Within PBE+D3(BJ), a Zn-on-Ga substitution (site 4 of 4) in trigonal ordered GaSe$_{0.75}$S$_{0.25}$ (P3m1, No. 156) (+2% biaxial strain in the (0001) plane, 1/16 doping) is found to have a cell parameter a of 3.813 angstrom, a unit-cell parameter c of 15.26 angstrom, a mean dopant–neighbour distance over the 4 closest atoms of 2.443 angstrom and a change in cell volume per atom of -1.852 %.
Within GGA-PBEsol, the (010) surface of Hf2VCN2 (Imm2) (8.9 Å film) (remark: not the ground state; doubtful) is found to have a mean distance to the closest neighbouring atom of 2.101 angstrom, a film thickness (nucleus to nucleus) of 6.742 angstrom and a smallest interatomic separation of 1.957 angstrom.
The (1 1 0) face of β-Y$_2$Si$_2$O$_7$ (film 10.8 angstroms in thickness) was studied in PBE0@PBE, where its computed band gap equals 6.6 eV.
The (11$\bar{2}$0) face of hexagonal AlAg (P$\bar{6}$m2, No. 187) (film 5.8 angstroms in thickness) was studied in GGA-PBE, where its vacuum work function equals 4.0 eV.
Within GGA-PBEsol, a N-on-O substitution (next to 1 Hf and 2 Ru) in orthorhombic IrRu$_2$HfO$_8$ (Immm, No. 71) (1 of 16 replaced) is found to have a D(E) averaged from about 0.4 eV below to about 0.4 eV above E$_F$ of 0.549 states/eV per atom.
Within GGA-PBE, the (0 0 1) face of B20 MnGe (film 4.8 angstroms in thickness) is found to have a magnetic moment per atom of 1.4 μ_B/atom.
As measured, bulk CdSe (zincblende, F-43m) has a band gap of 1.7 eV (300 K). Within HSE06@PBE, the (1 1 0) face of zinc-blende CdSe (film 11.0 angstroms in thickness) is found to have a computed band gap of 1.9 eV.
Experimentally, the (110) surface of Ir (Fm-3m) has a work function of 5.42 eV (fcc, single crystal, (110) face, field emission retarding potential). Within PBEsol+SOC, the (1 1 0) face of face-centered cubic Ir (film 16.3 angstroms in thickness) is found to have a vacuum work function of 5.0 eV.
The (100) surface of TiSiO4 (Cmmm) (15.6 Å film) was studied in DFT-LDA, where its E$_{vac}$ − E$_{VBM}$ equals 7.8 eV.
Measurements on bulk Y2O3 (Ia-3) find a band gap of 5.6 eV (approximate value). Within HSE06@PBE, the (0001) surface of A-type Y2O3 (P-3m1) (11.8 Å film) is found to have a computed band gap of 5.7 eV.
The (100) surface of C54 TiSi2 (Fddd) (4.8 Å film) was studied in GGA-PBEsol, where its mean distance to the closest neighbouring atom equals 2.449 angstrom, its film thickness (nucleus to nucleus) equals 3.455 angstrom and its smallest interatomic separation equals 2.428 angstrom.
Experimentally, TiO2 (P21/c) has a volume of 8.68 Å³/atom (diffraction). baddeleyite TiO$_2$ was studied in r2SCAN meta-GGA, where its cell volume per atom equals 10 A^3/atom.